Q: What does G0W0 and the Wannier-Mott model, for the lowest exciton, which may be dark or indirect give for ThOS (space group P4/nmm) (on the r2SCAN structure) (remark: with the binding by the Wannier–Mott model)?
A: The computed optical energy gap is 2.55 eV.
Experiment gives it an optical gap of 2.22 eV (at an unstated temperature, by optical absorption, on a single crystal).

Q: What does LDA give for CrB-type NiPr?
A: The unit cell dimension a is 3.776 angstrom, the b-axis length is 10.383 angstrom and the c is 4.204 angstrom.
Experimentally, it has a = 3.831, b = 10.543, c = 4.369 Å (diffraction, on the paper's own axes).

Q: What does revTPSS give for A15 V3Ge (space group Pm-3n)?
A: The G (polycrystalline average) is 57.8 GPa, the isotropic Young's modulus is 158 GPa, the polycrystalline Poisson's ratio ν is 0.370, the elastic modulus C11 is 281 GPa, the elastic modulus C12 is 164 GPa and the elastic modulus C13 is 164 GPa.
When it is measured, the C11 is 296.6 GPa (single crystal, 300 K, ultrasonic pulse technique) and the C12 is 113.3 GPa (A15, single crystal, 77 K).

Task: estimate the AM05 result for chalcopyrite CdSnAs2 (space group I-42d).
Answer: P-wave velocity 3.90 km s⁻¹, transverse sound speed cT 2.11 km s⁻¹ and Debye temperature 228 K
In experiments on it, the transverse speed of sound is 2.06 km/s and the Debye temperature is 234 K (from data near 4 K, thermal conductivity).